Computed values

Formula	Space group	Case	measured	Functional	Result
rhombohedral Tl₄CdP₄S	#160	pressure: 0.5 GPa	-	r2SCAN	a-axis length 4.245 angstrom; c-axis lattice parameter 51.95 angstrom; ρ 6.671 g cm⁻³; average nearest-neighbor distance 2.581 angstrom; shortest S–X distance (X in the first shell) 2.607 angstrom; largest S–ligand distance in the first coordination shell 2.608 angstrom
triclinic SiGeS₃Se	#1	-	-	r2SCAN+D3(BJ)	a-axis length 5.708 angstrom; lattice parameter b 5.771 angstrom; ρ 2.925 g cm⁻³; average nearest-neighbor distance 2.178 angstrom; average nearest-neighbor distance around Si (CN = 4) 2.176 angstrom; average nearest-neighbor distance around Ge (CN = 4) 2.255 angstrom
tetragonal Ag₂CaGe₂	#139	under uniaxial strain of +2% in the [110] direction	unstrained Ag2CaGe2 (I4/mmm): a = 4.33, c = 10.93 Å (diffraction)	r2SCAN	a-axis length 4.343 angstrom; c-axis lattice parameter 10.88 angstrom; ρ 6.495 g cm⁻³; average nearest-neighbor distance 2.670 angstrom; shortest Ge–X distance (X in the first shell) 2.395 angstrom; largest Ge–ligand distance in the first coordination shell 2.651 angstrom
Rb2PtSe2	Immm	+3.6% biaxial strain in the (100) plane	-	r2SCAN	a-axis length 3.756 angstrom; lattice parameter b 7.915 angstrom; c-axis lattice parameter 10.54 angstrom; ρ 5.552 g cm⁻³; average nearest-neighbor distance 2.926 angstrom; shortest Pt–X distance (X in the first shell) 2.498 angstrom
monoclinic HgSnS₂	#5	-	-	PBEsol	a-axis length 6.776 angstrom; lattice parameter b 4.422 angstrom; c-axis lattice parameter 6.508 angstrom; ρ 6.713 g cm⁻³; average nearest-neighbor distance 2.559 angstrom; β angle of the conventional unit cell 103.4 deg
tetragonal Pb₃STe₂	#139	-	-	HSE06	a-axis length 4.505 angstrom; c-axis lattice parameter 18.97 angstrom; ρ 7.841 g cm⁻³; average nearest-neighbor distance 3.071 angstrom; average nearest-neighbor distance around Te (CN = 6) 3.220 angstrom
NaScPb2O6	R3	-	-	r2SCAN	a-axis length 5.586 angstrom; c-axis lattice parameter 14.74 angstrom; ρ 7.231 g cm⁻³; average nearest-neighbor distance 2.131 angstrom; shortest Pb–X distance (X in the first shell) 2.125 angstrom; largest Pb–ligand distance in the first coordination shell 2.276 angstrom
rhombohedral Zn₄BeS₄Te	#160	-	-	HSE06	a-axis length 3.862 angstrom; c-axis lattice parameter 47.59 angstrom; ρ 4.267 g cm⁻³; average nearest-neighbor distance 2.306 angstrom; shortest Be–X distance (X in the first shell) 2.080 angstrom; largest Be–ligand distance in the first coordination shell 2.306 angstrom